DFT results

orthorhombic lanthanum scandate (Pnma, no. 62); r2SCAN+SOC; V/N 13.3 Å³/atom; vs experiment: volume = 13.31 Å³/atom (diffraction)
Ti₃Mo₃Ge₂Si (P6̄2m, no. 189); r2SCAN+SOC; formation energy from the elements -0.55 eV/atom
Na₂TlPSe₄ (I4̄2m, no. 121), under an applied pressure of 2 GPa; HSE12s; V/N 26.5 Å³/atom
Li₂HgSiSe₃Te (Cm, no. 8); PET-OMat-S (machine-learned potential); V/N 26.2 Å³/atom